DFT results

Within PBEsol, a Se(Bi) center in Ba2BiTaO6 (R-3) (on 1 of 4 sublattice sites) is found to have a unit cell dimension a of 6.116 angstrom, a c-axis length of 14.45 angstrom, an average distance from the impurity site to the 6 nearest atoms of 2.255 angstrom and a volumetric strain based on volume per atom of 0.509 %.
Se substituting for Br in HfTiBr6 (P-31m) (5.56% Se) was studied in r2SCAN+D3(BJ), where its unit cell dimension a equals 6.652 angstrom, its c-axis length equals 6.253 angstrom, its average distance from the impurity site to the 2 nearest atoms equals 2.476 angstrom and its volumetric strain based on volume per atom equals 0.924 %.
Within PBEsol, a (100) slab of CaScSe2 (parent-cubic {110} orientation, thickness of about 8 Å, with replacement of the outermost calcium by barium) is found to have a WF of 2.41 eV.
Experiment gives bulk BaCrO4 (Pnma) a band gap of 2.63 eV (powder, UV-visible diffuse reflectance). Within v2-sregTM, a (001) slab of barium chromate (BaCrO4) (Cmcm) (11.9 Å thin film) is found to have a calculated E_g (direct) of 2.615 eV.
Within MS-B86bl, a neutral O(i) center in Y2Pt8P (Cm) (supercell of 33 atoms) is found to have a mean density of states in a window of roughly ±0.4 eV centred on E_F of 0.433 states/eV per atom.
Within HISS+SOC, lanthanum indate (LaInO3) (P2_1/m) is found to have a calculated E_g (direct) of 5.031 eV.
Fe4Co (P-3m1) was studied in MACE-MPA-0 (machine-learned potential), where its volume equals 11.6 A^3/atom.
Within r²SCAN, a (11-20) slab of BaMgCu2 (R-3m) (4.5 Å thin film) (remark: doubtful) is found to have a mean density of states in a window of roughly ±0.2 eV centred on E_F of 0.372 states/eV per atom.